First-principles data

compound & space group & system & method & remark & result & lab value \\
\hline
Y4IrCu3 & Pmm2 & neutral Y vacancy & DFT (r2SCAN) & - & change of the net moment by a vacancy 0.00 μB & - \\
Nb3Sb & I-42m & - & DFT (r2SCAN) & - & volume 19.2 Å³/atom & Nb3Sb (Pm-3n): volume = 18.19 Å³/atom (diffraction) \\
ZrTi7N8 & Fm-3m & - & DFT (r2SCAN) & - & bulk modulus 289 GPa & - \\
Zn3BeO4 & I-42m & - & r2SCAN+rVV10 & - & volume 10.2 Å³/atom & - \\
Ca2Bi2O5 & P-1 & - & DD-RSH-CAM with spin-orbit coupling & - & computed band gap 4.59 eV & - \\
Ti2Mn3Ge(10-12) surface & P63/mmc & - & DFT (r2SCAN) & - & surface energy 1.98 J/m2 & - \\
La3Hg & P63/mmc & - & DFT (PBEsol) & - & shear modulus 12 GPa; Young's modulus 34 GPa & - \\
Li4Ni3V3Sb2O16 & Cm & - & r2SCAN+U & the magnetic order is undecided & largest atomic moment 1.66 μB; magnetisation 0.04 T; lead of parallel spins over the best other order 0.0 meV per magnetic atom & - \\
Li2Ba4Cd3As6 & Cmcm & - & DFT (r2SCAN) & - & formation energy -1.02 eV/atom & - \\
BaCaNb4N8 & P-31m & - & hybrid DFT (HSE06) & - & computed least direct gap 3.45 eV & - \\
OsPdSb6(100) surface & C2/m & - & r2SCAN+rVV10 & - & surface energy 1.06 J/m2 & - \\
Ti3Se & Cmcm & interstitial Cl atom & DFT (r2SCAN) & - & binding energy of one added Cl atom 0.15 eV; volume that one added Cl atom takes up 15.2 Å³; change of the cell's net moment with one Cl atom added 0.00 μB & - \\
HfVB4 & P6/mmm & - & DFT (r2SCAN) & - & resistivity at 300 K of a square wire 8 nm wide in r2SCAN 17.2 μΩ cm & - \\
UPt2Ga & Pnma & - & DFT (r2SCAN) & - & volume 18.7 Å³/atom & - \\
KNa2 & Fd-3m & - & r2SCAN+rVV10 & - & formation energy 0.00 eV/atom & KNa2 (C14, P63/mmc): formation enthalpy = -3.01 kJ/mol \\
Rh3B & Pnma & - & DFT (r2SCAN) & - & volume 11.9 Å³/atom & - \\
Pd8Sn & I4/mmm & - & DFT (r2SCAN) & - & density 11.65 g/cm³; energy above competing phases 1 meV/atom; cohesive energy 4.25 eV/atom; states at Fermi level 0.98 per eV per atom & - \\
NbFeAl & Amm2 & - & DFT (r2SCAN) & - & energy of the cheapest swap of two unlike atoms 0.07 eV & - \\
BaAc5Te8 & I-4 & - & r2SCAN+rVV10 & 66% if the elements aren't told apart & share of the equilibrium shape on its main form of face 30 % & - \\
Li2Ca3Zn2P4 & P-3m1 & - & r2SCAN+rVV10 & - & magnetic moment 0.00 μB/atom & - \\
La3MgAl2 & P4/mmm & - & DFT (r2SCAN) & - & formation energy -0.29 eV/atom & - \\
ErSiH(130) surface & Cmcm & - & DFT (r2SCAN) & - & surface energy 1.04 J/m2 & - \\
Na3PdAs3 & Pnma & - & DFT (r2SCAN) & - & formation energy -0.43 eV/atom & - \\
Zr3O4Te2(001) surface & I4/mmm & - & DFT (r2SCAN) & - & surface energy 0.05 J/m2 & - \\